First-principles data

With AM05, we obtain for InTaO4 (indium tantalate) in Cmcm (-1.6% isotropic strain within the (001) plane) an electron effective mass m* of 0.60 m_0.
With r²SCAN, we obtain for A15 V3Ir a density of electronic states g(E) within roughly 0.2 eV on either side of the Fermi level of 0.508 states/eV per atom.
Calculations on PdC2O4 in P2_1/c (at the lattice parameters of NiC2O4) with WC yield a density of electronic states g(E) within roughly 0.4 eV on either side of the Fermi level of 0.284 states/eV per atom.
Calculations on Cu6Sn in R-3m with GGA-PBEsol yield a density of electronic states g(E) within roughly 0.2 eV on either side of the Fermi level of 0.293 states/eV per atom.
With HSE, we obtain for B8N2AsP3Sb2 in C2 a calculated Eg of 1.99 eV.
With PET-MAD-S 1.6 (machine-learned potential), we obtain for Ag2HgSnS2Te2 in Fmm2 (remark: without LO-TO splitting) a highest phonon wavenumber at q = 0 (without LO–TO splitting) of 285 cm⁻¹.
Calculations on Mg2Ti4CN in P-3m1 with PET-OMAD-S (machine-learned potential) yield a volume per atom of 14.6 A^3/atom.
Calculations on LiAlS2 (lithium aluminum disulfide) in R-3m with GGA-PBEsol (remark: without LO-TO splitting) yield a highest phonon wavenumber at q = 0 (without LO–TO splitting) of 608 cm⁻¹.
Calculations on Mg2AgGaTe3Se in Cc with PET-OMat-S (machine-learned potential) yield a heat of formation of -0.62 eV per atom.
With LDA, we obtain for C8H2F4S4 in C2/m (under 4.5 GPa pressure) an electron effective mass m* of 1.86 m_0.
With r2SCAN+rVV10, we obtain for PtS2O8 in C2/m a Hill-averaged shear modulus GH of 12.86 GPa, a VRH Young's modulus of 33.03 GPa and a Poisson's ratio (Voigt–Reuss–Hill average) of 0.284.
With r²SCAN, we obtain for ZnInGeAs3 in Cm (+3% biaxial strain in the (001) plane, other dimensions held) a mean nearest-neighbour distance of 2.512 Å, a d_min(In–first shell) of 2.664 Å and a distance from indium to the furthest atom in its first coordination sphere of 2.692 Å.
Calculations on Mn3HgS2Se2 in R3m with SevenNet-0 (machine-learned potential) yield a Hill-averaged shear modulus GH of 12.54 GPa, a VRH Young's modulus of 34.84 GPa, an elastic modulus C11 of 71.48 GPa, an elastic modulus C12 of 43.63 GPa, an elastic modulus C13 of 40.03 GPa and an elastic modulus C33 of 79.96 GPa.
With N12, we obtain for AuSbAs in P2_13 a volume per atom of 22.2 A^3/atom.
With r²SCAN, we obtain for PbGeSi in P-3m1 (-2.4% isotropic strain within the (0001) plane) a density of electronic states g(E) within roughly 0.2 eV on either side of the Fermi level of 0.332 states/eV per atom and a half-trace of the in-plane stress tensor (compression negative) of -0.320 GPa.
Calculations on Mn2Co3Zn in P-3m1 with BEEF-vdW yield a volume per atom of 11.7 A^3/atom.
Calculations on C10H4N2S2 in P2_1/c (+1% isotropic strain within the (010) plane) with HSE06+D3(BJ) yield a calculated Eg of 2.71 eV.
With HSE06+D3(BJ), we obtain for NbMoS4 in R3m (+4.5% shear strain between [11-20] and [1-100]) a calculated Eg of 0.00 eV.
With MACE-MPA-0 (machine-learned potential), we obtain for Pd6SiSb in P4/mmm a volume per atom of 15.7 A^3/atom.
Calculations on HgZnSeTe in Pmn2_1 with PET-OMAD-S (machine-learned potential) yield a volume per atom of 27.9 A^3/atom.
With SCAN+rVV10, we obtain for Li14Mn2O9 in P-3 (+2% isotropic strain within the (0001) plane) a net magnetic moment μ of 0.40 μB per atom.
With r2SCAN+D3(BJ), we obtain for C3H6N8O in P2_1/c (under 4 GPa pressure) a volume per atom of 8.1 A^3/atom. In experiments on C3H6N8O (P21/c) at ambient pressure, the volume is 9.62 Å³/atom (116 K, diffraction).
Calculations on Co3AsO8 in R-3m with PET-OMat-S (machine-learned potential) yield a volume per atom of 10.6 A^3/atom.
Calculations on Cd4SSe2Te in Amm2 (under 2 GPa pressure) with HSE yield a volume per atom of 28.5 A^3/atom.